Simulation summary

Calculations on RaPt (space group #194) with DFT-r2SCAN yield a density of 10.76 g/cm^3, a cohesive energy per atom of 4.32 eV/atom and a total density of states (TDOS) at EF of 0.215 per eV per atom. With DFT-HSE06, we obtain for Cs4Cu2Cd5S8 (space group C2) (temperature: 300) a HSE06 κph(300 K) along the crystallographic c axis from the Peierls–Boltzmann equation of 0.29 W m⁻¹ K⁻¹. Calculations on NbVN (space group P4/nmm) (spin-orbit: if heavy) with DFT-r2SCAN yield a lowest principal value of ρe-ph at 300 K from r2SCAN with any correction for spin-orbit interaction of 14.79 micro-ohm cm, a resistivity anisotropy ρ_max/ρ_min (r2SCAN, with any spin-orbit correction) of 3.25, a Ziman resistivity ρe-ph at T = 77 K (r²SCAN plus SOC correction, if any) of 1.81 micro-ohm cm, a r2SCAN phonon-limited temperature coefficient of resistivity α at 300 K with any correction for spin-orbit coupling of 0.413 % per K, a Drude momentum relaxation time of electrons at 300 K in r2SCAN, with any spin-orbit coupling correction included of 8.8 fs and a plasma frequency (r2SCAN, with any SOC correction) of 5.39 eV. With DFT-HSE06, we obtain for Lu2CrO6 (space group #134) a computed band-gap energy of 3.50 eV. Calculations on Ra4Ba4PtHf7O24 (space group #215) with r²SCAN+rVV10 yield a density of 9.42 g/cm^3, an energy relative to competing phases of 6 meV/atom and a cohesive energy per atom of 6.86 eV/atom. Calculations on Mg2Zr4Pt4Sn5 (space group #160) with DFT-HSE06 (remark: without spin-orbit coupling) yield a computed band-gap energy of 0.11 eV. Calculations on the (10-11) surface of Li8Sb (space group P-3m1) with DFT-r2SCAN yield a specific surface energy of 0.55 J/m2. Calculations on GaAl2As3 (space group #44) (temperature: 300) with Boltzmann equation in PET-MAD, on a structure that the potential relaxed and DFT didn't yield a relative coherence contribution to the lattice thermal conductivity at 300 K (BTE, machine-learned potential) of 0.24 %, a MLIP-BTE ratio of four-phonon to total scattering for heat-conducting modes at T = 300 K of 10.7 %, a Λ50 at 300 K (phonon BTE, MLIP) of 289.7 nm, a κ_lat (a axis, 300 K, MLIP-BTE) of 44.41 W m⁻¹ K⁻¹, a BTE-calculated LTC along the b axis at 300 K using a machine-learning force field (MLFF) of 39.39 W m⁻¹ K⁻¹ and a c-axis lattice thermal conductivity at 300 K from the Boltzmann transport equation with a machine-learned potential of 40.59 W m⁻¹ K⁻¹. With DFT-r2SCAN, we obtain for Tl2AgInSb2Te2Se4 (space group #164) a net magnetization of 0.00 μB per atom. With DFT-HSE06, we obtain for WTe (space group #176) a computed band-gap energy of 0.00 eV. With DFT-r2SCAN, we obtain for ordered MnCo2Ge0.5Si0.5 (space group #166) a computed band-gap energy of 0.00 eV. With DFT-r2SCAN, we obtain for CaSc2O4 (space group #227) a shear modulus of 52 GPa and an elastic modulus of 139 GPa. With PBEsol+DMFT at 600 K with no U on the anions, paramagnetic, at long wavelengths, we obtain for FeO (space group #71) (double counting: following, bands: pbesol, kelvin: 600, wavelength: 633) a long-wavelength refractive index from DMFT of 2.07. Measurements on FeO (wüstite, Fm-3m) find a refractive index of 2.32 (at 589 nm). Calculations on Ti2MoC2N (space group #166) with anisotropic Eliashberg theory in r²SCAN yield a r2SCAN superconducting critical temperature from the anisotropic Eliashberg equations with any spin–orbit coupling (SOC) correction applied of 2.8 K. Calculations on HgZnSnTe4 (space group #82) (temperature: 600, carriers: electrons, doping: 19) with r²SCAN's bands with HSE06's correction to the gap (with spin-orbit coupling) yield a computed fundamental gap including spin–orbit effects of 0.94 eV. With DFT-PBEsol, we obtain for Cs2Rb2Se (space group #111) an atomic volume of 62.6 Å^3/atom. Calculations on the (301) surface of CsRbLuGaO4 (space group I-4) with DFT-r2SCAN yield a specific surface energy of 0.82 J/m2. With DFT-r2SCAN, we obtain for arsenopyrite-type RhP2 an atomic volume of 15.1 Å^3/atom. Calculations on Ti3Nb3Sb2 (space group #155) with r²SCAN+rVV10 yield a bulk modulus B of 156 GPa. With phonons at Γ and the response to a field (r²SCAN+rVV10), we obtain for Si2Te3 (space group #178) an AMSET input static dielectric constant ε0 of 8.4 and an effective polar phonon frequency in energy units of 22 meV. Calculations on ordered BeSe0.8S0.2 (space group #82) with DFT-HSE06 yield a computed band-gap energy of 3.55 eV. Calculations on Cs4SnO4 (space group #218) with DFT-HSE06 yield a computed minimum direct energy gap of 4.37 eV and a computed fundamental gap including spin–orbit effects of 4.36 eV. Calculations on K2Ti5O11 (space group #12) with r²SCAN+U yield a net magnetization of 0.00 μB per atom. With phonons at Γ and the response to a field (r²SCAN), we obtain for TlCuHfS3 (space group #11) (temperature: 900, bands: hse06, carriers: electrons, doping: 19) an AMSET input static dielectric constant ε0 of 23.1 and an effective polar phonon frequency in energy units of 22 meV. Calculations on the (11-20) face of PdPb (space group #194) with DFT-r2SCAN yield a specific surface energy of 0.82 J/m2. With DFT-r2SCAN, we obtain for BaGa12O19 (space group #186) a net magnetization of 0.00 μB per atom. With DFT-r2SCAN, we obtain for NdAl3(BO3)4 (space group R32) (remark: 4f levels left out) a computed band-gap energy of 5.93 eV. With DFT-r2SCAN, we obtain for MgNb6O16 (space group #1) a bulk modulus B of 167 GPa. With DFT-r2SCAN, we obtain for B2O3 (space group #199) an atomic volume of 43.7 Å^3/atom. In experiments on B2O3 (P3121), the volume is 9.05 Å³/atom (diffraction). With Boltzmann transport with scattering in proportion to the density of states (r²SCAN's bands fitted to HSE06's, with spin-orbit coupling), we obtain for AuBr (space group #216) an n-type Seebeck coefficient S (n = 10²⁰ cm⁻³, T = 300 K, scattering rate ∝ DOS) of -3 μV/K and a p-type Seebeck coefficient S (10²⁰ cm⁻³, 300 K, DOS-proportional scattering) of 126 μV/K. Calculations on the (11-2) face of ThHfZr4Ge2O16 (space group #3) with DFT-r2SCAN yield a specific surface energy of 1.42 J/m2. Calculations on ordered NaInBiSb2.5As0.5 (space group #11) (temperature: 300) with DFT-r2SCAN yield a κL along the highest-κ direction at 300 K (r2SCAN, BTE) of 1.57 W m⁻¹ K⁻¹, a mean κ_lat at 300 K with no phonon–isotope scattering (r2SCAN phonon BTE) of 0.78 W m⁻¹ K⁻¹, a 4-phonon to total scattering rate ratio for heat-carrying modes (phonon BTE, r2SCAN, 300 K) of 17.3 %, a thermal-conductivity-weighted median phonon mean free path at 300 K from r2SCAN BTE calculations of 13.8 nm, an a-axis lattice thermal conductivity at 300 K (r2SCAN, phonon BTE) of 0.37 W m⁻¹ K⁻¹ and a b-axis κl at T = 300 K obtained by solving the BTE with the r²SCAN functional of 1.57 W m⁻¹ K⁻¹.